First-principles data

- anatase TiO2 in I41/amd: rVV10 (remark: without LO-TO splitting) ω_max(Γ) 605 cm⁻¹ [experiment: highest zone-centre phonon 639 cm⁻¹ (anatase, powder, Raman)]
- VZn5 in Cmmm: DFT (r2SCAN) (remark: without LO-TO splitting) ω_max(Γ) 269 cm⁻¹
- Ba2Nb2O7 in C2/m: PET-OMAD-S (machine-learned potential) (remark: without LO-TO splitting) ω_max(Γ) 870 cm⁻¹
- Rb2Li4PSb in Pmm2: hybrid DFT (HSE06) (remark: without LO-TO splitting) ω_max(Γ) 457 cm⁻¹
- SnHfTa2S8 in P2/m: rVV10 (remark: without LO-TO splitting) ω_max(Γ) 338 cm⁻¹
- BaAu2O2 in I41/amd: PET-OMat-S (machine-learned potential) (remark: without LO-TO splitting) ω_max(Γ) 526 cm⁻¹
- CuHg2AlTe4 in I-4: PET-MAD-S 1.6 (machine-learned potential) (remark: without LO-TO splitting) ω_max(Γ) 302 cm⁻¹
- BaMgO2 in P4/nmm, at 8 GPa: DFT-PBEsol (remark: without LO-TO splitting) ω_max(Γ) 611 cm⁻¹
- InGaTe3 in P21/m: DFT (LDA) (remark: without LO-TO splitting) ω_max(Γ) 220 cm⁻¹
- Ag3BiS2Te2 in C2: DFT-PBEsol (remark: without LO-TO splitting) ω_max(Γ) 263 cm⁻¹
- Nb6NiGa in Pm-3: DFT-PBEsol (remark: without LO-TO splitting) ω_max(Γ) 250 cm⁻¹
- Mn2CoAl in F-43m, -0.5% uniaxial strain along [001]: DFT (r2SCAN) (remark: without LO-TO splitting) ω_max(Γ) 338 cm⁻¹
- Na2AgCl3 in Immm, +2% biaxial strain in the (001) plane, other dimensions held: DFT-PBEsol (remark: without LO-TO splitting) ω_max(Γ) 167 cm⁻¹
- BiSAt in P21/m, +3% uniaxial strain along [100]: r²SCAN+D3(BJ) (remark: without LO-TO splitting) ω_max(Γ) 251 cm⁻¹
- ZnAlBiTe in R3m: DFT (r2SCAN) (remark: without LO-TO splitting) ω_max(Γ) 303 cm⁻¹
- Cs3PS3 in R3m, +0.75% uniaxial strain along [1-100]: DFT-PBEsol (remark: without LO-TO splitting) ω_max(Γ) 440 cm⁻¹
- La6Te4SO in C2/m, at 8 GPa: DFT (r2SCAN) (remark: without LO-TO splitting) ω_max(Γ) 307 cm⁻¹
- TiWN2 in Pmm2: DFT (r2SCAN) (remark: without LO-TO splitting) ω_max(Γ) 635 cm⁻¹
- SrSnSSe in Pmm2: PET-OMat-S (machine-learned potential) (remark: without LO-TO splitting) ω_max(Γ) 191 cm⁻¹
- wolframite-type ScNbO4 in P2/c: DFT-PBEsol (remark: without LO-TO splitting) ω_max(Γ) 807 cm⁻¹
- In3Ga5Se5S3 in P3m1, +0.75% biaxial strain in the (0001) plane: HSE06+D3(BJ) (remark: without LO-TO splitting) ω_max(Γ) 327 cm⁻¹
- ZrMoW4 in F-43m: DFT-PBEsol (remark: without LO-TO splitting) ω_max(Γ) 287 cm⁻¹
- Co2NiIn3 in C2/m: PET-OMat-S (machine-learned potential) (remark: without LO-TO splitting) ω_max(Γ) 212 cm⁻¹
- CrSi2-type NbGe2: DFT-PBEsol (remark: without LO-TO splitting) ω_max(Γ) 265 cm⁻¹
- RbIrS2 in R3m: PET-OMat-S (machine-learned potential) (remark: without LO-TO splitting) ω_max(Γ) 333 cm⁻¹
- Hf3PtS3Se5 in P3m1, +2% biaxial strain in the (0001) plane: rVV10 (remark: without LO-TO splitting) ω_max(Γ) 291 cm⁻¹
- Hf2NbSb in P4/mmm: AM05 (remark: without LO-TO splitting) ω_max(Γ) 206 cm⁻¹
- wurtzite GaP, -0.75% biaxial strain in the (10-10) plane: r²SCAN+D3(BJ)-ATM (remark: without LO-TO splitting) ω_max(Γ) 387 cm⁻¹ [experiment: unstrained GaP (zincblende, F-43m): highest zone-centre phonon 365 cm⁻¹ (quoted experimental phonon frequency)]
- Zr2TaRu6Al3 in Cmmm, on the lattice of Zr2TaRu6In3: PET-OMAD-S (machine-learned potential) (remark: without LO-TO splitting) ω_max(Γ) 310 cm⁻¹
- In4GeO8 in C2/m: DFT (r2SCAN) (remark: without LO-TO splitting) ω_max(Γ) 729 cm⁻¹
- Ba2AuO2Br in R-3m: DFT (r2SCAN) (remark: without LO-TO splitting) ω_max(Γ) 586 cm⁻¹
- SnZn4Se2Te3 in R3m: DFT-PBEsol (remark: without LO-TO splitting) ω_max(Γ) 212 cm⁻¹